{"formula": "Cs2CdS2", "sg": "Ibam", "case": "(010) biaxial strain, ε = -0.8%", "xc": "MS1", "volume per atom [Å³/atom]": 35.8}
{"formula": "Cu2AgZn", "sg": "P4/mmm", "xc": "LDA", "remark": "without LO-TO splitting", "highest Γ-point phonon frequency [cm-1]": 246}
{"formula": "CoC2N2S2", "sg": "C2/m", "case": "at 2 GPa", "xc": "N12", "net magnetization [μB/atom]": 0.14}
{"formula": "VSiW", "sg": "I4mm", "xc": "r2SCAN", "D(E) averaged from about 0.2 eV below to about 0.2 eV above EF [states/eV per atom]": 0.797, "Fermi velocity averaged over the Fermi surface [10⁵ m/s]": 3.963}
{"formula": "LiTlMoF6", "sg": "P312", "xc": "WC", "net magnetization [μB/atom]": 0.22}
{"formula": "Ga4SnSb2Te", "sg": "I-42m", "xc": "mBJ", "theoretical minimum direct band gap [eV]": 0.714}
{"formula": "t-ZrO2", "case": "at 15 GPa", "xc": "LDA", "volume per atom [Å³/atom]": 10.0, "measured": "ZrO2 (P42/nmc) at ambient pressure: volume 11.16 Å³/atom (diffraction)"}
{"formula": "CaOsPtSi2", "sg": "I-4m2", "xc": "HSE12", "D(E) averaged from about 0.2 eV below to about 0.2 eV above EF [states/eV per atom]": 0.216}
{"formula": "Mg6NPBi2", "sg": "Fm-3m", "xc": "r2SCAN", "theoretical minimum direct band gap [eV]": 0.923}
{"formula": "ordered GaAs0.5P0.5", "sg": "Cmmm", "xc": "GFN1-xTB (tight binding)", "volume per atom [Å³/atom]": 24.4}
{"formula": "LaTe2", "sg": "C2/m", "case": "uniaxially strained by +1.5% along [100]", "xc": "PBEsol", "theoretical minimum direct band gap [eV]": 0.902}
{"formula": "Nb2TaTiSi2", "sg": "Immm", "xc": "PBEsol", "remark": "doubtful: the cell and its end members may not have kept one structure", "alloy formation enthalpy from the I4/mmm parent compounds NbTiSi and NbTaSi [meV/atom]": -10.45}
{"formula": "Cu2AgAlS4", "sg": "I-42m", "xc": "PET-OMAD-S (machine-learned potential)", "polycrystalline shear modulus in the Voigt-Reuss-Hill approximation [GPa]": 15.52, "aggregate Young's modulus Y (VRH) [GPa]": 43.82, "elastic stiffness constant C11 [GPa]": 95.52, "elastic stiffness constant C12 [GPa]": 80.43, "elastic stiffness constant C13 [GPa]": 75.63, "elastic stiffness constant C33 [GPa]": 89.47}
{"formula": "VW", "sg": "Cmmm", "xc": "r2SCAN", "electron-phonon coupling strength λ": 0.465, "mean free path of electrons at 300 K [nm]": 7.858}
{"formula": "SrSb3", "sg": "C2/m", "xc": "N12", "volume per atom [Å³/atom]": 32.3}
{"formula": "CaTiGa", "sg": "P4/nmm", "xc": "PBEsol", "lowest Γ-point phonon frequency excluding acoustic modes (imaginary reported as negative) [cm-1]": 108.6, "e-ph resistivity at 300 K (I ∥ ab) [uOhm cm]": 56.65, "300 K lattice-scattering resistivity along c [uOhm cm]": 226.0, "electron-phonon coupling strength λ": 0.466, "mean free path of electrons at 300 K [nm]": 2.868}
{"formula": "NaInTe2", "sg": "I-42d", "xc": "PBEsol", "bulk modulus B [GPa]": 20}
{"formula": "CsK3Cu3Ag", "sg": "Pmm2", "xc": "r2SCAN", "volume per atom [Å³/atom]": 35.0}
{"formula": "Nb2WC2", "sg": "R3m", "xc": "PBEsol", "D(E) averaged from about 0.2 eV below to about 0.2 eV above EF [states/eV per atom]": 0.509, "polycrystalline shear modulus in the Voigt-Reuss-Hill approximation [GPa]": 151.8, "aggregate Young's modulus Y (VRH) [GPa]": 388.4, "elastic stiffness constant C11 [GPa]": 506.9, "elastic stiffness constant C12 [GPa]": 148.3, "elastic stiffness constant C13 [GPa]": 210.8}
{"formula": "KNO3", "sg": "R3m", "xc": "r2SCAN", "electron effective mass [m_0]": 2.73}
{"formula": "B3P2Sb", "sg": "Imm2", "xc": "PBEsol", "theoretical bandgap energy [eV]": 0.48}
{"formula": "ZrNbC", "sg": "P-62m", "case": "lattice parameters set to ZrWC values", "xc": "LAK", "D(E) averaged from about 0.2 eV below to about 0.2 eV above EF [states/eV per atom]": 0.718}
{"formula": "Cs2Al2As2S", "sg": "C2/m", "case": "at 6 GPa", "xc": "HSE06", "theoretical bandgap energy [eV]": 2.17}
{"formula": "In4S3SeTe2", "sg": "R3m", "xc": "r2SCAN+D3(BJ)", "D(E) averaged from about 0.2 eV below to about 0.2 eV above EF [states/eV per atom]": 0.135}